Formula & Symmetry & Method & Calculated bandgap [eV] & experiment \\
\hline
C24H24CuN6O8S2 & P-1 & DFT-HSE06 & 2.38 & - \\
Rb3Sc2NpTe6 & C2/m & DFT-HSE06 & 1.62 & - \\
RbCdCl₂F & P4/mmm, No. 123 & DFT-HSE06 & 3.94 & - \\
NiSe₂O₅ & Pbcn, No. 60 & DFT-HSE06 & 4.05 & - \\
NiFeSe₄ & C2/m, No. 12 & DFT-HSE06 & 0.00 & - \\
NiPt2F8 & C2/m & DFT-HSE06 & 2.84 & - \\
LaAl₃O₆ & C2/c, No. 15 & DFT-HSE06 & 5.71 & - \\
In(OH)₃ & R3̄, No. 148 & DFT-HSE06 & 4.63 & In(OH)3 (Im-3): band gap = 5.15 eV \\
KLi2Np3S8 & R3m & r²SCAN+rVV10 & 0.58 & - \\
NbVMo6 & P4/mmm & DFT-r2SCAN & 0.00 & - \\
KPa₂O₅F & P4/mmm, No. 123 & DFT-HSE06 & 5.05 & - \\
Sr₂BiGeS₅ & Cmc2₁, No. 36 & DFT-HSE06 & 0.00 & - \\
Ca₄Al₂Si₂O₁₁ & C2, No. 5 & GW (G0W0@r²SCAN) & 7.81 & - \\
HgInSeBr & P3m1, No. 156 & DFT-HSE06 & 1.77 & - \\
SrPd2SbAs & P4/nmm & DFT-HSE06 & 0.00 & - \\
CaY₂PtO₆ & P2₁/c, No. 14 & DFT-HSE06 & 3.98 & - \\
FeSeS & P2₁/c, No. 14 & DFT-HSE06 & 1.87 & - \\
Ag₃TaS₄ & P4̄3m, No. 215 & GW (G0W0@r²SCAN) & 2.90 & - \\
Rb₂LiBS₃ & C2, No. 5 & DFT-HSE06 & 4.07 & - \\
RaMgF₄ & Cmc2₁, No. 36 & DFT-HSE06 & 8.84 & - \\
CsK₃U₂Te₆ & C2/m, No. 12 & r²SCAN+rVV10 & 0.00 & - \\
CrSb₂ & C2/c, No. 15 & DFT-r2SCAN & 0.00 & CrSb2 (Pnnm): band gap = 0.1 eV (single crystal, activated resistivity) \\
K2CaThS4 & P2/m & DFT-HSE06 & 3.24 & - \\
La4InSb2 & I-42d & r²SCAN+rVV10 & 0.00 & - \\
Co₄NiIn₅ & P4/mmm, No. 123 & DFT-r2SCAN & 0.00 & - \\
Sr3FeRhO7 & I4mm & DFT-HSE06 & 0.00 & - \\
C₁₁H₄O₃S₂ & P2₁, No. 4 & r²SCAN+rVV10 & 1.25 & - \\
monoclinic Ag₂Te & - & DFT-HSE06 & 0.00 & band gap = 0.1 eV (α, monoclinic) \\
C₁₄H₁₄Cl₂N₂O₄Zn & C2/c, No. 15 & DFT-HSE06 & 4.07 & - \\
TaVMo₂ & P4/mmm, No. 123 & DFT-r2SCAN & 0.00 & - \\
BaF3 & P21/m & DFT-HSE06 & 3.36 & - \\
TlMnPaO₆ & P312, No. 149 & DFT-HSE06 & 3.33 & - \\